DFT results

formula, symmetry, case, theory, remark, result, experiment
indium monoarsenide, P6_3mc, on the lattice of InP, DFT (LDA), -, bulk modulus 95 GPa, "unstrained InAs (zincblende, F-43m): bulk modulus 60 GPa"
TaTi2SnSe8, P2/m, +2.25% shear strain between [100] and [010], PBE+D3(BJ), -, mean distance to the nearest neighbour 2.579 Å; shortest distance from Sn to its first shell of neighbours 2.691 Å; longest distance from Sn to its first shell of neighbours 2.727 Å, -
orthorhombic copper cadmium germanium sulfide, -, -, MACE-MPA-0+D3(BJ) (machine-learned potential), -, volume 19.5 Å³/atom, volume 19.85 Å³/atom (diffraction)
In3ScAl2N6, P31m, -, PET-MAD-S 1.6 (machine-learned potential), -, shear modulus (Hill average) 71.42 GPa; Young's modulus (Hill average) 186.9 GPa; elastic constant C11 264.6 GPa; elastic constant C12 123.3 GPa; elastic constant C13 103.6 GPa; elastic constant C33 274.5 GPa, -
PbSnSe2Te, -, sheet, rVV10, "doubtful: the average over energy may be far from the value at the Fermi level itself, and can even change the other way", density of states within about 0.2 eV of the Fermi level 0.479 states/eV per atom, -
ordered Ba0.5Sr0.5TiO3, P4/mmm, -, RPBE+U, doubtful, hole mass (harmonic mean over directions) 1.135 m_e, -
Ag2CdGeSe4, Aem2, -, AM05, -, computed band gap 0.00 eV, -
ordered In0.4Al0.6As, R3m, -, DFT-PBEsol, -, volume 24.9 Å³/atom, -
PtAu, R-3m, -, WC, doubtful: it includes the strain energy of another functional's geometry, energy relative to the P-6m2 structure -19.65 meV/atom, -
Sc3In3GaN7, R3m, +1.5% biaxial strain in the (0001) plane, SCAN, -, computed smallest direct gap 1.390 eV, -
CuZr, Cm, -, DFT-PBEsol, -, density of states within about 0.2 eV of the Fermi level 1.001 states/eV per atom; energy relative to the CsCl type structure -31.57 meV/atom, -
SiGa, I-4m2, -, PBE+SOC, -, density of states within about 0.2 eV of the Fermi level 0.424 states/eV per atom; mean Fermi velocity 11.55 10⁵ m/s, -
InAlO3, P6_3/mmc, -0.5% biaxial strain in the (0001) plane, DFT-PBEsol, without LO-TO splitting, highest zone-center phonon 757 cm-1, -
FeRh2Ni, P-6m2, -, DFT-PBE, doubtful, volume 12.5 Å³/atom, -
TlAlF4, I4/mcm, -0.75% biaxial strain in the (110) plane, HSE06@PBE, -, computed smallest direct gap 5.312 eV, -
HfMoN2, P-6m2, -, DFT-r2SCAN, -, volume 12.6 Å³/atom, -